crystal & space group & system & theory & remark & cell volume per atom [Å^3/atom] & expt. \\
\hline
CaBiSe2Br & C2/m & -0.75% biaxial strain in the (001) plane & MACE-MPA-0+D3(BJ) (machine-learned potential) & - & 29 & - \\
TiFe₆Ge₄Si₂ & P6/mmm & - & r2SCAN & doubtful: this method may have relaxed the cell to another structure than the given one & 13 & - \\
RbLi₂BrCl₂ & Immm & - & r2SCAN+rVV10 & - & 24 & - \\
Ni₈As₂P & C2/m & -0.8% biaxial strain in the (001) plane & PBEsol & - & 11 & - \\
NiTa₂Se₆ & C2/m & - & r2SCAN+rVV10 & - & 22 & - \\
ordered SrMg₀.₅Hg₁.₅ & Cm & - & HSE06 & - & 29 & - \\
C₁₄H₂₀AuF₁₂N₂O₂ & P2/c & - & rVV10 & - & 10 & - \\
MnRh₂Ge₄ & P4/mmm & - & SevenNet-l3i5 (machine-learned potential) & - & 16 & - \\
AlVO₄ & Cmcm & - & SevenNet-l3i5 (machine-learned potential) & - & 11 & - \\
ordered Ga₀.₆₂₅Al₀.₃₇₅P & Amm2 & - & SOGGA & - & 20 & - \\
ordered Mg₀.₂₅Hg₀.₇₅S & R3m & +4.5% biaxial strain in the (11-20) plane & SevenNet-0 (machine-learned potential) & - & 27 & - \\
InGaSTe & Ima2 & at 6 GPa & PBE0 & - & 23 & - \\
Ga₅InP₄Sb₂ & P3m1 & - & r2SCAN0 & - & 23 & - \\
Ga₄NAs₃ & Cm & at 5 GPa & SevenNet-0 (machine-learned potential) & - & 19 & - \\
Ba₂MgMoO₆ & P4/mmm & P4/mmm order with 67% unlike pairs & r2SCAN & - & 13 & - \\
Al6C3N2 & R-3m & at 6 GPa & r2SCAN & - & 11 & Al6C3N2 (R-3m) at ambient pressure: volume = 11.08 Å³/atom (diffraction) \\
Pd₄Ag & R-3m & - & PBEsol & - & 15 & - \\
Li₂PbSnS₂Se₂ & P2 & -0.75% biaxial strain in the (001) plane & PET-OMat-S (machine-learned potential) & doubtful: it relaxed to a cell whose proportions differ from the given one's by over 8% & 25 & - \\
Hg₆TeS₅ & P31m & - & r2SCAN & - & 28 & - \\
KIrSe₂ & R-3m & - & MACE-MPA-0 (machine-learned potential) & - & 23 & - \\
V₅Al₄ & I4/mmm & -0.5% biaxial strain in the (110) plane & MACE-MPA-0 (machine-learned potential) & - & 14 & - \\
Ga₂Al₄N₃As₃ & Cm & - & PET-OMat-S (machine-learned potential) & - & 16 & - \\
MgTe & P4₂/mnm & - & WC & - & 35 & MgTe (P63mc): volume = 33.00 Å³/atom (diffraction) \\
CuSnO₂ & C2/m & - & r2SCAN+D3(BJ) & - & 17 & - \\